With DFT-r2SCAN, we obtain for a two-dimensional crystal of LaCeTe6 (Amm2) (number of layers: 1) (remark: doubtful) an average DOS within approximately ±0.2 eV of the Fermi level of 0.377 states/eV per atom and a degree of spin polarisation around EF of 46.88 %. With rVV10, we obtain for TiSnO4(110) surface (I41md) (t_film = 7.1 Å) an electron affinity χ of 5.73 eV. Calculations on Hg replacing Ga (site 1 of 2) in Al2GaN3 (Cm) (sublattice concentration 1/6) with DFT-PBEsol yield a lattice constant a of 11.62 Å, a b-axis length of 3.147 Å, a unit-cell edge length c of 7.492 Å, a ⟨dNN⟩ (dopant site, 4-fold coordination) of 2.203 Å and a per-atom volume change ΔV/V0 of 2.353 %. With DFT-PBE, we obtain for Ti2SiSn(100) surface (Pmn21) (t_film = 7.6 Å) an average nearest-neighbour interatomic distance of 2.621 Å, a geometric slab thickness excluding atomic radii of 6.347 Å and a shortest nearest-neighbor distance of 2.563 Å. Calculations on a neutral N monovacancy (next to 6 Mo) in Mo3VN4 (P-3m1) (32-atom supercell) with DFT-PBEsol yield an average DOS within approximately ±0.4 eV of the Fermi level of 0.437 states/eV per atom. Calculations on GeSnSiN4 (I212121) with DFT-PBEsol yield a D_calc of 5.547 g/cm3, an average nearest-neighbour interatomic distance of 1.804 Å, a lattice constant a of 6.800 Å, a b-axis length of 6.941 Å, a unit-cell edge length c of 6.989 Å and an average distance d_avg from Si to the 4 nearest atoms of 1.748 Å. With DFT-PBE, we obtain for a neutral O monovacancy in Ga2CO (P3m1) (36-atom supercell) an average DOS within approximately ±0.4 eV of the Fermi level of 0.179 states/eV per atom. Calculations on zinc-blende MgSe(110) surface (t_film = 8.4 Å) with DFT-PBEsol yield a computed E_gap of 2.79 eV. In the lab, bulk MgSe (zinc blende, F-43m) shows a band gap of 4.05 eV (300 K). With DFT-PBE, we obtain for a (100)-oriented slab of NiGe (about 8 Å thick, with aluminum in place of the outermost germanium) an average DOS within approximately ±0.2 eV of the Fermi level of 0.549 states/eV per atom. Calculations on Al2GaIn2As5(11-20) surface (R3m) (t_film = 4.2 Å) with DFT (LDA) (remark: doubtful: it includes the strain energy of another functional's geometry) yield a surface energy γ of 0.60 J/m2. Calculations on Al3In3SbP2As3 (P31m) with DFT (LDA) (remark: doubtful: it includes the strain energy of another functional's geometry) yield an enthalpy of mixing ΔH_mix from the P3m1 end members InAlPAs and InAlSbAs of -9.612 meV per atom. Calculations on Tl3As5O9 (P31m) with PBE0@PBE yield a computed E_gap of 4.56 eV. Calculations on a two-dimensional crystal of FeMnSe2 (P-4m2) (2L) with DFT-PBE (remark: doubtful) yield a vacuum work function of 4.43 eV. Calculations on neutral Mo on the Al site (site 2 of 5) in Al10MoW (P312) (48-atom cell, μi = μi(pure element)) with SevenNet-0 (machine-learned potential) yield a formation energy of -0.62 eV. With DFT-r2SCAN, we obtain for CaGeSi(11-20) surface (R3m) (t_film = 9.8 Å) a surface energy γ of 1.02 J/m2. Calculations on MoNbSe4 (Pmma) with r2SCAN+D3(BJ) (remark: doubtful) yield an average DOS within approximately ±0.4 eV of the Fermi level of 0.467 states/eV per atom. Calculations on Al5P4As(100) surface (Imm2) (t_film = 7.8 Å) with PBE+D3(BJ) yield an IP of 5.66 eV. With revTPSS, we obtain for In replacing Ge (site 1 of 3) in Ge3Si (P-6m2) (sublattice concentration 1/24) a ΔE_sub of 0.96 eV. Calculations on Pt3Cu2Ca (Cmmm) with PET-OMAD-S (machine-learned potential) yield an E_form of -0.44 eV/atom. Calculations on β-Ag2Te(010) surface (P21/c) (t_film = 8.8 Å) with DFT-r2SCAN (remark: doubtful: the gap is so narrow that the bands may be crossed or inverted) yield a computed E_gap of 0.13 eV. In experiments on bulk Ag2Te (P21/c), the band gap is 0.05 eV. Calculations on a (11-20)-oriented slab of GaIn2As3 (~11 Å slab cut parallel to the {110} planes of the cubic parent structure) with HSE06@PBE yield a computed E_gap of 1.15 eV. With DFT-PBEsol, we obtain for face-centered cubic Ti(110) surface (t_film = 5.7 Å) a surface energy γ of 2.09 J/m2. Experiment gives Ti (phase not stated) a mean surface energy of 1.69 J/m² (solid-vapor, at the melting point). With DFT-PBEsol, we obtain for Ir3Li (Imm2) a lattice constant a of 2.665 Å, a b-axis length of 8.681 Å, a unit-cell edge length c of 4.656 Å, a D_calc of 17.99 g/cm3, an average nearest-neighbour interatomic distance of 2.588 Å and a shortest nearest-neighbor distance of 2.577 Å. Experiment gives it a = 2.673, b = 8.695, c = 4.67 Å (diffraction, on the paper's own axes). Calculations on fluorite-type CoSi2 (Fm-3m) with DFT-PBE (remark: doubtful: it includes the strain energy of another functional's geometry) yield an E_form of -0.45 eV/atom. Experiment gives it a formation enthalpy of -102.9 kJ/mol. With DFT-PBEsol, we obtain for Al4As3P (P-43m) a me* of 0.30 m0. Calculations on a neutral Al monovacancy in AlNbTiC (P-3m1) (32-atom cell, μi = μi(pure element)) with DFT-PBEsol (remark: doubtful: it includes the strain energy of another functional's geometry) yield a formation energy of 3.33 eV. With vdW-DF2, we obtain for a two-dimensional crystal of MoWTe4 (Pmma) (number of layers: 1) a harmonic average of the effective mass of holes over crystal directions of 0.625 m0. Calculations on Sc3B2AlN6 (Cm) with WC (remark: doubtful: it includes the strain energy of another functional's geometry) yield an E_form of -1.41 eV/atom. With DFT-HSE06, we obtain for a two-dimensional crystal of Ga3TeSeS (remark: doubtful: it includes the strain energy of another functional's geometry) an alloy formation energy referenced to the corresponding Ga3TeSe2 and Ga3TeS2 sheets of -0.022 meV per atom. Calculations on BiBaLi(10-10) surface (P-62m) (t_film = 21.8 Å) with DFT-PBE yield an average nearest-neighbour interatomic distance of 3.270 Å, a geometric slab thickness excluding atomic radii of 20.66 Å and a shortest nearest-neighbor distance of 3.094 Å. Calculations on TiHfSi4(110) surface (F222) (t_film = 8.5 Å) with DFT-PBE yield an average DOS within approximately ±0.2 eV of the Fermi level of 0.632 states/eV per atom. Calculations on a neutral Se monovacancy (site 2 of 7) in CdZnMg5Se7 (Imm2) (28-atom supercell) with DFT-r2SCAN yield a computed largest eigenvalue gap in the neighborhood of the Fermi level of 1.200 eV and a computed highest occupied to lowest unoccupied eigenvalue gap of 1.200 eV.